First-principles data

crystal; space group; case; functional; result; experiment
Pb2HgSn3Se6; C2/m, No. 12; -; r2SCAN0; calculated direct band gap 1.421 eV; -
MgSn2S2Se; Immm, No. 71; in the unit cell of MgPb2S2Se; HSE06 hybrid DFT; calculated direct band gap 1.266 eV; -
Mg2Cd4S3Se3; P3m1, No. 156; at 3 GPa; HSE06 hybrid DFT; calculated direct band gap 2.182 eV; -
KHBr2; R-3m, No. 166; -; TPSSh; calculated direct band gap 5.622 eV; -
B4P2AsSb; Pmm2, No. 25; at 20 GPa; DFT (PBEsol); calculated direct band gap 0.673 eV; -
HfRuIrAl; F-43m, No. 216; ε = +2% along [111], all other strain components zero; HSEsol; "calculated direct band gap 0.566 eV; strain-induced change in total energy 7.630 meV per atom; applied uniaxial stress (σ > 0 for tension) 8.291 GPa"; -
ordered Ga0.75Al0.25N; R3m, No. 160; ε = +1.6% along [11-20], all other strain components zero; HSE06 hybrid DFT; "calculated direct band gap 3.298 eV; strain-induced change in total energy 3.424 meV per atom; applied uniaxial stress (σ > 0 for tension) 6.085 GPa"; Ga0.75Al0.25N (alloy, P63mc): band gap 3.95 eV (film, 106 nm, 300 K, spectroscopic ellipsometry)
K2TeBr4I2; I4/m; -; HSE06 hybrid DFT; calculated direct band gap 2.829 eV; -
Cs3RbAu2P2; Pm; +3% biaxial strain in the (001) plane, other dimensions held; optB88-vdW; calculated direct band gap 0.901 eV; -
CdN6; C2; -2.4% uniaxial strain along [100]; TASK; calculated direct band gap 3.291 eV; -
TeSeO6; R-3, No. 148; uniaxial [0001] strain of +2.4%; rev-vdW-DF2; calculated direct band gap 0.614 eV; -
Cu2O; Pn-3m, No. 224; uniaxial [111] strain of +0.75%; N12; calculated direct band gap 0.599 eV; unstrained Cu2O (Pn-3m): band gap 2.17 eV (300 K, direct)
Ba4Zn2Bi3P; Cm, No. 8; -; rev-vdW-DF2; calculated direct band gap 0.463 eV; -
ordered GaTe0.5S0.5; P6_3mc, No. 186; (0001) in-plane biaxial strain of +2.4%; PBEsol+D3(BJ); calculated direct band gap 0.483 eV; -
Ca4NBiTe; Cmcm, No. 63; -; DFT (PBEsol); calculated direct band gap 0.930 eV; -
BaPtWO6; P312; -; HSE06 hybrid DFT; calculated direct band gap 3.324 eV; -